Computed values

Li5Sn in F-43m, no. 216 was studied in r2SCAN meta-GGA, where its ρ equals 2.43 g/cm^3, its atomization energy per atom equals 2.10 eV atom⁻¹ and its density of states at the Fermi level equals 0.05 per eV per atom. Cu3Mo2Cl9 in P1 was studied in r²SCAN+rVV10, where its largest site-resolved magnetic moment equals 1.67 μB and its μ0M equals 0.00 T. Within r²SCAN+rVV10, HfFeRu4Ge2 in I41/amd, no. 141 is found to have an E_form of -0.47 eV atom⁻¹. Within HSEsol, CuBr in Fm-3m is found to have a mean atomic volume of 18.7 Å3/atom. In experiments on CuBr (F-43m), the volume is 23.09 Å³/atom (diffraction). RbHF2·H2O in Pc was studied in r2SCAN meta-GGA, where its computed minimum direct band gap equals 6.42 eV. Within DFT (PBE), BeNb2O4 in Pmc21, no. 26 is found to have an E_form of -2.33 eV atom⁻¹. Cs3Hf2Cl9 in P63/mmc, no. 194 was studied in r²SCAN+rVV10, where its mean atomic volume equals 29.6 Å3/atom. Fe2Co2RhIr3 in P4mm, no. 99 was studied in r2SCAN meta-GGA, where its computed energy band gap equals 0.00 eV.